Computed values

| Compound | Space group | Case | Method | Result | experiment |
|---|---|---|---|---|---|
| ordered Mg1.5Cd0.5SnS3 | No. 99 | - | vdW-DF2 | calculated band gap Eg 0.00 eV | - |
| ordered TiFeCoAl0.5Ga0.5 | No. 115 | - | MACE-MPA-0 (machine-learned potential) | VRH shear modulus G 103.5 GPa; isotropic Young's modulus in the Voigt–Reuss–Hill (VRH) scheme 262.1 GPa; C11 341.7 GPa; C12 82.36 GPa; C13 137.4 GPa; C33 285.1 GPa | - |
| SeS | No. 1 | +3% biaxial strain in the (001) plane | rMGGAC | me* 0.95 m_0 | - |
| InGa2BP4 | No. 115 | - | DFT (PBEsol) | me* 0.30 m_0 | - |
| Cl | No. 64 | - | HSE06+D3 | mean atomic volume 31.4 Å^3/atom | volume = 28.35 Å³/atom (100 K, diffraction) |
| ordered Sr0.5Ca0.5PdO3 | No. 38 | -2.4% uniaxial strain along [010] | TASK | calculated band gap Eg 0.95 eV | - |
| RuAl2 | Fddd | +3.6% uniaxial strain along [010], other dimensions held | hybrid DFT (HSE06) | calculated band gap Eg 0.57 eV | unstrained RuAl2 (Fddd): band gap = 0.3 eV (polycrystal, 95% dense, Arrhenius fit of resistivity above 500 K) |
| CsIF2 | R-3m | - | WC | directionally averaged hole effective mass (harmonic mean) 2.129 m_0 | - |
| WV2MoSe8 | Cm | -2.4% biaxial strain in the (100) plane | DFT-LDA | DOS within ~0.4 eV of EF 0.461 states/eV per atom | - |
| intermetallic NbFe4Co | No. 216 | - | DFT (PBEsol) | K0 222 GPa | - |
| strontium zirconium nitride Sr2Zr2N5 | No. 123 | - | r2SCAN+rVV10 | mean atomic volume 16.3 Å^3/atom | - |
| intermetallic Ir5Cu | No. 123 | - | SevenNet-l3i5 (machine-learned potential) | VRH shear modulus G 101.9 GPa; isotropic Young's modulus in the Voigt–Reuss–Hill (VRH) scheme 275.0 GPa; C11 471.5 GPa; C12 198.2 GPa; C13 263.0 GPa; C33 355.9 GPa | - |
| intermetallic Mn2Cu3Al | No. 99 | - | PET-OMat-S (machine-learned potential) | VRH shear modulus G 45.68 GPa; isotropic Young's modulus in the Voigt–Reuss–Hill (VRH) scheme 120.5 GPa; C11 157.3 GPa; C12 67.97 GPa; C13 106.3 GPa; C33 123.8 GPa | - |
| Mg3Pt3Zn2 | Immm | +0.5% biaxial strain in the (001) plane | SevenNet-0 (machine-learned potential) | energy relative to the unstrained structure 0.287 meV atom⁻¹; mean in-plane stress σ∥ (positive = tensile) 0.579 GPa | - |
| intermetallic TaCo2 | No. 227 | +0.75% biaxial strain in the (001) plane | HISS | net magnetic moment μ 0.83 μB/atom | - |
| intermetallic La4Zn2Mg | No. 166 | - | DFT (r2SCAN) | calculated density 5.696 g cm⁻³; average nearest-neighbor distance 3.165 angstrom; a-axis length 5.306 angstrom; lattice parameter c 25.50 angstrom; average Mg-site bond length (14 nearest neighbors) 3.468 angstrom | - |
| intermetallic AgInSn | No. 216 | - | rSCAN | mean atomic volume 25.8 Å^3/atom | - |
| intermetallic TaCo2Al5 | No. 139 | - | DFT (PBEsol) | formation enthalpy -0.46 eV/atom | - |
| zinc-blende GaSb | F-43m | -1.6% biaxial strain in the (001) plane | hybrid DFT (HSE06) | calculated band gap Eg 0.70 eV | unstrained GaSb (F-43m): band gap = 0.67 eV (298 K) |
| Fe2Ru9Au | P4/mmm | - | PET-OMat-S (machine-learned potential) | lowest q = 0 optical phonon frequency ν_opt (minus sign if imaginary) 88.42 cm^-1 | - |
| CsScH2P2O8 | No. 14 | +4.5% uniaxial strain along [100], other dimensions held | r2SCAN+D3(BJ) | lowest q = 0 optical phonon frequency ν_opt (minus sign if imaginary) 34.40 cm^-1; one-third of the trace of the high-frequency dielectric tensor 2.696; zero-frequency electronic refractive index (directional average) 1.642 | - |
| C5H10N2Te2 | No. 15 | at 4 GPa | TASK | calculated band gap Eg 1.62 eV | - |
| BaNi2Si | Pmmn | - | BLYP | DOS within ~0.2 eV of EF 0.490 states/eV per atom | - |
| manganese iridium oxide MnIr3O8 | No. 166 | +2% uniaxial strain along [11-20] | rev-vdW-DF2 | mean atomic volume 11.7 Å^3/atom | - |
| magnesium niobium oxide MgNb2O5 | No. 63 | - | hybrid DFT (HSE06) | calculated density 4.879 g cm⁻³; average nearest-neighbor distance 1.959 angstrom; a-axis length 3.714 angstrom; cell parameter along the b axis 10.88 angstrom; lattice parameter c 9.778 angstrom; average Nb-site bond length (6 nearest neighbors) 2.122 angstrom | - |
| Co4Ag3 | I4/mmm | - | DFT (r2SCAN) | net magnetic moment μ 1.03 μB/atom | - |
| AuBiO2 | P63/mmc | - | DFT (PBEsol) | lowest q = 0 optical phonon frequency ν_opt (minus sign if imaginary) 12.42 cm^-1; one-third of the trace of the high-frequency dielectric tensor 6.962; strong-absorption edge at α = 10 × 10⁴ cm⁻¹ 2.164 eV; optical reflectance for 589 nm light 30.01 %; refractive index n (λ = 589 nm) 3.391; k (589 nm) 0.315 | - |
| scandium zirconium nitride Sc4ZrN5 | No. 87 | +1% biaxial strain in the (100) plane | AM05 | DOS within ~0.2 eV of EF 0.147 states/eV per atom | - |
| tetragonal YNbO4 | No. 88 | at 8 GPa | DFT (PBEsol) | mean atomic volume 11.5 Å^3/atom | YNbO4 (C2/c) at ambient pressure: volume = 12.22 Å³/atom (diffraction) |
| lanthanum iron oxide LaFeO3 | No. 74 | +1.6% biaxial strain in the (001) plane, other dimensions held | SevenNet-l3i5 (machine-learned potential) | energy relative to the unstrained structure 6.432 meV atom⁻¹; mean in-plane stress σ∥ (positive = tensile) 5.005 GPa | - |
| intermetallic MnPt2Ni3 | No. 47 | - | PET-OMat-S (machine-learned potential) | K0 176 GPa | - |
| intermetallic Ru2NiAl2 | No. 107 | -2.4% uniaxial strain along [001] | PBEsol+DMFT | largest persistent d-electron local moment in the paramagnet 0.264 μ_B; largest instantaneous d-shell moment m_inst 1.490 μ_B; quasiparticle mass renormalisation 1.339 | - |